DFT results

[optB86b-vdW] Ir₂Rh₃Al₅ (P4/mmm, No. 123): average DOS within approximately ±0.2 eV of the Fermi level = 0.265 states/eV per atom
[PET-OMAD-S+D3(BJ) (machine-learned potential)] Hf2Se4BrCl3 (P1): shear modulus (VRH average) = 17.79 GPa, isotropic Young's modulus in the Voigt–Reuss–Hill (VRH) scheme = 45.13 GPa, maximum zone-centre vibrational frequency of the computational cell = 312.5 cm⁻¹, enthalpy of mixing ΔH_mix from the P1̄ end members HfSe₂Cl₂ and HfSe₂Br₂ = 1.320 meV atom⁻¹, νH = 0.268
[GFN1-xTB (tight binding)] InGa₄BP₆ (P3m1, No. 156): bulk modulus K = 79 GPa
[PET-OMat-S (machine-learned potential)] V₃Mo₅ (P4/mmm, No. 123), 12 GPa: cell volume per atom = 14.1 Å^3/atom
[HSE06] Sn₂Si₃C₄Ge (P3m1, No. 156), [112̄0] axis strained by +1%, remaining dimensions unchanged: average DOS within approximately ±0.2 eV of the Fermi level = 0.079 states/eV per atom, strain energy per atom = 1.163 meV atom⁻¹, uniaxial normal stress (compression negative) = 2.305 GPa
[r2SCAN] Ga3P2As (I-4m2), -3% biaxial strain in the (001) plane, other dimensions held (remark: without LO-TO splitting): ω_max(Γ) = 401 cm⁻¹
[sX-LDA] berndtite (tin(IV) sulfide) (P3̄m1, No. 164), shear strain of +1.5% between the [0001] and [112̄0] directions: calculated direct band gap = 2.445 eV, strain energy per atom = 0.163 meV atom⁻¹, stress in shear = 0.129 GPa [measured: unstrained SnS2 (CdI2 type (C6), P-3m1): smallest direct gap 2.88 eV (direct transition, optical absorption)]
[PBEsol] Cu₄ZnAl (C2/m, No. 12), ε_biax = -1.5% in the (100) plane: calculated Eg = 0.00 eV
[LDA] MgHfSb (P4/nmm): cell volume per atom = 21.7 Å^3/atom
[PBEsol] LiZrIrPb (F4̄3m, No. 216): bulk modulus K = 141 GPa
[HSE06] Mg2Pb3S5 (R-3m), +1% uniaxial strain along [1-100]: cell volume per atom = 22.9 Å^3/atom
[PBEsol] RuPt2Zn (I-4m2): bulk modulus K = 254 GPa
[revTPSS] AlGa₃P₄ (P3m1, No. 156): calculated Eg = 1.47 eV
[PBEsol] PbZn3SSe3 (Cm), on the lattice of HgZn3SSe3: calculated Eg = 0.60 eV
[HSE03+SOC] SrCaZr₂O₆ (Imm2, No. 44): bulk modulus K = 164 GPa
[r2SCAN] 1T-vanadium ditelluride (P3̄m1, No. 164): magnetic moment per atom = 0.41 μ_B/atom
[HSE06] LaLuNb₂O₈ (Cm, No. 8), ε_biax = -2% in the (001) plane: calculated Eg = 4.52 eV
[PBEsol] diamond cubic silicon: cell volume per atom = 20.1 Å^3/atom [measured: volume 20.02 Å³/atom (300 K, diffraction)]
[HSE06] WCoCuAl (P4mm, No. 99): calculated Eg = 0.00 eV
[GFN1-xTB (tight binding)] B20 cobalt monosilicide (P2₁3, No. 198), uniaxial strain ε = +1.5% along [111] (remark: without LO-TO splitting): ω_max(Γ) = 410 cm⁻¹ [measured: unstrained CoSi (P213): highest zone-centre phonon 420 cm⁻¹ (single crystal, infrared reflectivity)]
[r2SCAN] CsBC (P6̄m2, No. 187): average DOS within approximately ±0.2 eV of the Fermi level = 0.064 states/eV per atom, shear modulus (VRH average) = 75.23 GPa, isotropic Young's modulus in the Voigt–Reuss–Hill (VRH) scheme = 183.1 GPa, single-crystal elastic constant C11 = 315.7 GPa, single-crystal elastic constant C12 = 103.3 GPa, single-crystal elastic constant C13 = -3.16 GPa
[MS1] MgZnS₂ (I4̄2d, No. 122), uniaxial strain ε = +2% along [110]: calculated Eg = 3.39 eV
[PBEsol] TiAg (Pm3̄m, No. 221): magnetic moment per atom = 0.48 μ_B/atom
[PBEsol] TiRh (Cmcm, No. 63): enthalpy of formation = -0.76 eV per atom [measured: TiRh (phase not stated): formation enthalpy -143 kJ/mol (calorimetry at 1400 K, high-temperature mixing calorimetry)]